DFT-r2SCAN gives Ba2LaCoO6 [#225] (-1% biaxial strain in the (001) plane) a net magnetic moment μ of 0.20 μB/atom.

HLE17 gives USbBi [P4/nmm] (+3.6% biaxial strain in the (100) plane) a net magnetic moment μ of 1.06 μB/atom.

DFT (LDA) gives CrPt3 [P63/mmc] (spins up-up-down-down) a net magnetic moment μ of 0.00 μB/atom. When CrPt3 (Pm-3m) is measured, the net moment is 0.63 μB/atom (from the magnetisation, on an annealed alloy).

DFT-PBEsol predicts that SmNiO3 [#221] (started as P4/mmm) has a net magnetic moment μ of 0.94 μB/atom.